| Crystal | Space group | Case | Method | Remark | Result | lab value |
|---|---|---|---|---|---|---|
| TiSiC2 | P3m1 | - | PBEsol | - | volume 12 Å³/atom | - |
| rock-salt PbTe | - | [001] axis strained uniaxially by +1% | PBE | - | energy relative to the unstrained cell 1.093 meV/atom; uniaxial stress, positive in tension 0.983 GPa | - |
| InGa2N3 | P3m1 | [1-100] axis strained uniaxially by +2.4% | PBEsol | - | electron effective mass 0.07 m_e | - |
| WSeTe | - | sheet | HSE06 | - | calculated smallest direct gap 1.839 eV | - |
| Ga3AsSb2 | P3m1 | - | revPBE | - | density of states within about 0.2 eV of the Fermi level 0.034 states/eV per atom | - |
| LaAu3GeAl | P2/m | - | PET-OMat-S (machine-learned potential) | - | formation energy -0.6 eV/atom | - |
| TiSnS4 | I-4 | [001] axis strained uniaxially by +1.5% | PBEsol | - | volume 25 Å³/atom | - |
| Hg2SSe | Cm | +0.8% biaxial strain in the (010) plane | PET-OMAD-S (machine-learned potential) | - | energy relative to the unstrained cell 0.804 meV/atom; mean in-plane stress, positive in tension 0.580 GPa | - |
| In5AlP6 | P3m1 | - | HSE06+D3(BJ) | - | calculated band gap 1.5 eV | - |
| HfTiO4 | C2 | biaxial ε∥ = -2%, (001) plane | optB88-vdW | - | energy relative to the unstrained cell 7.134 meV/atom; mean in-plane stress, positive in tension -3.991 GPa | - |
| V6PdSi | Pm-3 | - | PBE | - | density of states within about 0.2 eV of the Fermi level 1.714 states/eV per atom | - |
| AgCu2Sn | Pmm2 | -0.75% uniaxial strain along [001] | PBEsol | - | energy relative to the unstrained cell 0.159 meV/atom; uniaxial stress, positive in tension -0.554 GPa | - |
| LaYAl2O6 | P4/mmm | at 7.5 gigapascals | PBE | - | volume 10 Å³/atom | - |
| Zn4S3Se | P3m1 | +1.5% (11-20) biaxial strain, out-of-plane dimension fixed | PBEsol | - | mean distance to the nearest neighbour 2.360 Å; shortest distance from S to its first shell of neighbours 2.344 Å; longest distance from S to its first shell of neighbours 2.366 Å | - |
| MgZnW2O8 | P2 | biaxial ε∥ = -1%, (001) plane | PBEsol | - | electron effective mass 1.78 m_e | - |
| SrAl2ZrO6 | R32 | lattice fixed to that of SrAl2TiO6 | PBE | - | mean distance to the nearest neighbour 1.964 Å; mean distance from the Zr site to its 3 nearest neighbours 2.061 Å | - |
| NbPtS2Se2 | C2/m | - | rVV10 | - | density of states within about 0.2 eV of the Fermi level 0.589 states/eV per atom | - |
| ScGa2AlO6 | P4/mmm | - | rSCAN | - | density of states within about 0.2 eV of the Fermi level 0.538 states/eV per atom | - |
| Zr2Si | I4/mcm | biaxial ε∥ = +3%, (001) plane | LDA | - | density of states within about 0.2 eV of the Fermi level 0.475 states/eV per atom | - |
| IrNi3Si4 | Pm | +0.75% biaxial strain in the (010) plane | r²SCAN | - | longest distance from Si to its first shell of neighbours 2.683 Å; strain normal to the (010) plane -1.160 % | - |
| Ba3Pb2SnO9 | Cmmm | at 10 gigapascals | LDA | doubtful | density of states within about 0.4 eV of the Fermi level 0.045 states/eV per atom | - |
| Pb2SSe | P4/mmm | - | TPSS | - | lowest optical phonon at the zone centre (negative if imaginary) 21.03 cm⁻¹ | - |
| SnSiC2 | P3m1 | - | HSE06@PBE | - | calculated band gap 1.6 eV | - |
| HfSi6C7 | R3m | - | r²SCAN | - | electron effective mass 1.06 m_e | - |
| CrSi2 | P6_422 | at 4.5 gigapascals | PBE | - | lowest optical phonon at the zone centre (negative if imaginary) 205.1 cm⁻¹ | - |
| SrIn2HfO6 | R32 | at 12 gigapascals | PBEsol | - | calculated band gap 2.5 eV | - |
| MoSeTe | P6_3mc | - | MACE-MPA-0+D3(BJ) (machine-learned potential) | without LO-TO splitting | highest zone-center phonon 305 cm-1 | - |
| ideal beta-cristobalite GeO2 | - | lattice fixed to that of TiO2 | PBEsol | doubtful | lowest optical phonon at the zone centre (negative if imaginary) 55.96 cm⁻¹; mean electronic relative permittivity 2.983 | unstrained GeO2 (P42/mnm): electronic permittivity 4.4 (along c) |
| WMoSe3Te | - | sheet, +0.75% uniaxial strain in its plane, at right angles to a shortest lattice vector | Stillinger-Weber (force field) | - | energy relative to the unstrained cell 0.593 meV/atom; uniaxial stress, positive in tension 0.775 N/m | - |
| MgLi2SiO4 | P-3m1 | - | PBE | - | volume 11 Å³/atom | MgLi2SiO4 (P21/c): volume 10.51 Å³/atom (diffraction) |
| PdSeS | Pca2_1 | biaxial ε∥ = +1.5%, (010) plane | rev-vdW-DF2 | - | volume 20 Å³/atom | - |
| CdZn2O3 | I-4m2 | biaxial ε∥ = +0.75%, (001) plane | HSE06@PBE | - | calculated band gap 1.7 eV | - |